With rev-vdW-DF2, we obtain for Pb₃SeTe₂ [P6̄m2] an atomic volume of 34.5 Å^3/atom. With r2SCAN+D4, we obtain for InAlO3 [R-3c] a conduction-band effective mass of 0.31 m₀. Calculations on CO₄Si [I4̄] with DFT-PBE yield a min. optical phonon freq. at Γ (imag. as negative) of 220.5 cm-1, an average high-frequency dielectric constant of 2.675, a mean long-wavelength refractive index of 1.635 and a birefringence (n_e − n_o) of 0.006. With PET-OMat-S+D3(BJ) (machine-learned potential), we obtain for 1T-hafnium diselenide (P = 1 GPa) (remark: without LO-TO splitting) a maximum zone-center phonon frequency (no LO-TO splitting) of 224 cm-1. Calculations on GeSiO4 [F-43m] with DFT (r2SCAN) yield a conduction-band effective mass of 0.50 m₀. Calculations on Ge₃Si₇ [R3m] ((0001) in-plane biaxial strain of -1.5%) with DFT-PBE yield a total energy per atom referenced to zero strain of 6.181 meV atom⁻¹ and a mean in-plane stress σ_∥ (positive = tensile) of -3.112 GPa. With DFT-PBEsol, we obtain for Co₃PdSi₈ [Cmmm] a theoretical band gap of 0.00 eV. With DFT-PBEsol, we obtain for MoNaO₂ [R3̄m] ((112̄0) in-plane biaxial strain of +1.5%) a density of states N(E) averaged over approximately E_F ± 0.2 eV of 0.268 states/eV per atom, a ⟨v_F⟩ of 6.224 10⁵ m/s, a total energy per atom referenced to zero strain of 4.375 meV atom⁻¹ and a mean in-plane stress σ_∥ (positive = tensile) of 4.876 GPa. With DFT (LDA), we obtain for tin diselenide (SnSe₂) [Ibam] (under uniaxial strain of +1.5% in the [100] direction, other dimensions fixed) a theoretical direct band gap of 1.048 eV. In experiments on unstrained SnSe2 (CdI2 type, P-3m1), the smallest direct gap is 1.62 eV (single crystal, 300 K, forbidden direct transitions, optical absorption edge). With optB88-vdW, we obtain for K₂La₂O₇Sr₃ [Immm] (under uniaxial strain of +2.4% in the [100] direction, other dimensions fixed) a total energy per atom referenced to zero strain of 4.743 meV atom⁻¹ and a uniaxial stress (+ tensile, − compressive) of 3.337 GPa. Calculations on As₃Nb₈P₅ [Cm] ((001) in-plane biaxial strain of +3%) with DFT (r2SCAN) yield a total energy per atom referenced to zero strain of 27.01 meV atom⁻¹ and a mean in-plane stress σ_∥ (positive = tensile) of 8.546 GPa. With GFN1-xTB (tight binding), we obtain for CSi4 [C2] an atomic volume of 16.9 Å^3/atom. With DFT-PBEsol, we obtain for Cr₃Li₂O₈Te [R3̄m] ((101̄0) in-plane biaxial strain of +2.25%) a c lattice constant of 15.50 Å, a calculated density of 4.549 g/cm^3, an average nearest-neighbor distance of 1.994 Å, a minimum first-shell distance around O of 1.972 Å, a longest center-to-vertex distance in the O coordination polyhedron of 2.221 Å and an out-of-plane strain normal to (101̄0) of -1.539 %. Calculations on Al₂Ga₂GeO₈ [Cm] with SevenNet-l3i5 (machine-learned potential) yield a ΔE_f of -2.25 eV per atom. With DFT (r2SCAN), we obtain for FeNi₂ [I4/mmm] a density of states N(E) averaged over approximately E_F ± 0.2 eV of 0.630 states/eV per atom, a ⟨v_F⟩ of 4.712 10⁵ m/s, a spin polarization near the Fermi level of -57.69 % and a max. atomic spin moment m_s of 2.969 Bohr magnetons. With SCAN, we obtain for magnesium silicon nitride (MgSiN₂) [P3m1] (P = 12 GPa) an atomic volume of 10.1 Å^3/atom. With PBE+D3(BJ), we obtain for CdI2-type titanium ditelluride a min. optical phonon freq. at Γ (imag. as negative) of 102.1 cm-1. Calculations on AlGa₂InP₄ [Pm] with GW (G0W0 from PBE) yield a theoretical direct band gap of 1.843 eV. Calculations on CdMn₃Te₄ [R3m] ((0001) in-plane biaxial strain of +1.6%) with DFT-PBE yield a max. atomic spin moment m_s of 4.372 Bohr magnetons, a total energy per atom referenced to zero strain of 3.295 meV atom⁻¹ and a mean in-plane stress σ_∥ (positive = tensile) of 1.010 GPa. With HSEsol, we obtain for a sheet of CuF2 (-1.2% biaxial strain in its plane) a max. atomic spin moment m_s of 0.805 Bohr magnetons. With revPBE, we obtain for lithium manganese phosphate (LiMnPO₄) [P4̄2c] an atomic volume of 13.4 Å^3/atom. Measurements on LiMnPO4 (Pnma) find a volume of 10.81 Å³/atom (diffraction). With DFT-PBE, we obtain for Ti2TaHfSi4 [Pmmm] a ΔE_f of -0.43 eV per atom. Calculations on BaFe₂O₆Ti [R3] (under uniaxial strain of +2% in the [0001] direction, other dimensions fixed) with rigid-ion Morse (force field) yield a total energy per atom referenced to zero strain of 3.750 meV atom⁻¹ and a uniaxial stress (+ tensile, − compressive) of 4.978 GPa. Calculations on MnTiO3 [R3c] (+3% biaxial strain in the (0001) plane, other dimensions held) with DFT (r2SCAN) (remark: doubtful) yield a directional harmonic mean hole mass ⟨1/m_h*⟩⁻¹ of 4.789 m₀. With DFT-PBE, we obtain for Al₂InO₆Sc [P2₁/c] an atomic volume of 11.3 Å^3/atom. With DFT (r2SCAN), we obtain for MgO₆Si₂Zn [R3] a ΔE_f of -2.67 eV per atom. With DFT-PBE, we obtain for cesium selenide (Cs₂Se) [P6₃/mmc] (P = 2 GPa) a (V − V_0)/V_0 of -11.42 %. With DFT (r2SCAN), we obtain for ZnO [P42/mnm] (+1% biaxial strain in the (001) plane) a directional harmonic mean hole mass ⟨1/m_h*⟩⁻¹ of 0.533 m₀, a total energy per atom referenced to zero strain of 1.050 meV atom⁻¹ and a mean in-plane stress σ_∥ (positive = tensile) of 1.387 GPa. In the lab, unstrained ZnO (wurtzite, P63mc) shows a hole mass of 0.59 m_e. With DFT-PBEsol, we obtain for GeN₄Si₂ [Pm] ((001) in-plane biaxial strain of +3%) a longest center-to-vertex distance in the Ge coordination polyhedron of 1.857 Å and an out-of-plane strain normal to (001) of -2.386 %. With rVV10, we obtain for MoO₆W [P2₁/m] (+2% (001) biaxial strain, out-of-plane dimension fixed) an average nearest-neighbor distance of 1.796 Å, a minimum first-shell distance around Mo of 1.692 Å and a longest center-to-vertex distance in the Mo coordination polyhedron of 2.208 Å. Calculations on KCu3MnS4 [P-43m] (+0.75% biaxial strain in the (001) plane) with DFT-PBEsol yield a total magnetic moment per atom of 0.33 μ_B/atom. With HSE06@PBE, we obtain for NbO₅Ta [C2/m] a theoretical band gap of 3.70 eV.